Simulation summary

compound	symmetry	case	functional	remark	cell volume per atom [Å³ per atom]	measured
inverse perovskite Sr₃NSb	-	-	LDA	-	26.2	-
hcp Y	-	at a pressure of 1.5 GPa	PW91	-	31.4	Y (P63/mmc) at ambient pressure: volume = 33.01 Å³/atom (diffraction)
tetragonal TiSb₂	I4/mcm	-	SevenNet-l3i5 (machine-learned potential)	-	21.9	volume = 21.42 Å³/atom (293 K, diffraction)
tetragonal Zr₂Ir	I4/mcm	-	r²SCAN	-	20.4	-
rhombohedral HfTi₂B₆	R3̄m	-	PET-OMAD-S (machine-learned potential)	-	8.9	-
bcc V	-	-	r²SCAN	-	13.5	volume = 13.83 Å³/atom (298 K, diffraction)
L12 Ni₃Si	-	[111] axis strained uniaxially by -0.8%	PBE	-	10.7	-
zinc-blende CuBr	-	at a pressure of 2 GPa	PBE	-	22.5	CuBr (F-43m) at ambient pressure: volume = 23.03 Å³/atom (diffraction)
zinc-blende MgTe	-	-	PBEsol	-	33.4	MgTe (P63mc): volume = 32.42 Å³/atom (diffraction)
La3YAs4	Pm-3m	-	LDA	-	26.9	-
tetragonal GeSi₃	P4̄m2	-	Tersoff (force field)	-	20.6	-
tetragonal LaRu₂Si₂	I4/mmm	-	PBE	-	18.1	-
rock-salt SrTe	-	-	PW91	-	37.8	-
beta-Li₃Sb	-	-	PET-MAD-S 1.6 (machine-learned potential)	-	17.5	volume = 17.64 Å³/atom (diffraction)
CsCl-type RuAl	-	-	PBEsol	-	13.2	volume = 13.39 Å³/atom (diffraction)
trigonal CaZn₂As₂	P3̄m1	at a pressure of 6 GPa	PBEsol	-	18.8	CaZn2As2 (P-3m1) at ambient pressure: volume = 21.03 Å³/atom (diffraction)
YInN2	P3m1	-	MACE-MPA-0 (machine-learned potential)	-	17.3	-
cubic TiWMoAl	F4̄3m	-	PBEsol	-	15.3	-
half-Heusler ScPdSb	F-43m	at 3 GPa	LDA	-	19.7	-
cubic BeTe	F4̄3m	-	PBE	-	22.7	-
tetragonal Zr₂Ni	I4/mcm	-	LDA	-	17.1	volume = 18.47 Å³/atom (diffraction)
c-BN	-	at a pressure of 4 GPa	RPBE	-	5.9	BN (F-43m) at ambient pressure: volume = 5.91 Å³/atom (diffraction)
trigonal Al₂PAs	P3m1	under biaxial strain of -1.2% in the (112̄0) plane	PBEsol	-	21.3	-
tetragonal GaAl₂P₃	I4̄m2	[001] axis strained uniaxially by +0.8%	GFN1-xTB (tight binding)	-	21.8	-
hexagonal TaN	P6̄2m	at a pressure of 9 GPa	r²SCAN	-	11.1	TaN (P-62m) at ambient pressure: volume = 11.34 Å³/atom (diffraction)
chalcopyrite LiInTe₂	I4̄2d	-	LDA	-	30.9	-
hexagonal NbN	P6₃mc	-	SevenNet-l3i5 (machine-learned potential)	-	13.4	NbN (Fm-3m): volume = 10.47 Å³/atom (diffraction)
cubic Cu₂O	Pn3̄m	at a pressure of 8 GPa	rigid-ion Morse (force field)	-	12.2	Cu2O (Pn-3m) at ambient pressure: volume = 12.97 Å³/atom (diffraction)
rhombohedral BaTiO3	R3m	-1.5% uniaxial strain along [0001]	rigid-ion Morse (force field)	doubtful	12.7	unstrained BaTiO3 (R3m): volume = 12.84 Å³/atom (diffraction)
hexagonal LiAuSn	P6₃/mmc	-	r²SCAN	-	19.4	volume = 19.01 Å³/atom (diffraction)
SrAl2Si2	P-3m1	-	PET-MAD-S 1.6 (machine-learned potential)	-	22.7	-
L21 ZrCu₂Al	-	-	r²SCAN	-	14.9	-